Sr4Al6O12Te sodalite by r2SCAN meta-GGA -> formation energy -3.28 eV per atom
CoPt2PdSi4 [Pm] by WC (remark: doubtful: it includes the strain energy of another functional's geometry) -> formation energy -0.66 eV per atom
GaBN2 [P-6m2] by PET-MAD-S 1.6+D3(BJ) (machine-learned potential) -> formation energy 0.01 eV per atom
FeGa3 [P4_2/mnm] by AM05 (remark: doubtful: it includes the strain energy of another functional's geometry) -> formation energy -0.29 eV per atom [experimental value: formation enthalpy = -99.2 kJ/mol (powder, 298 K, direct synthesis calorimetry)]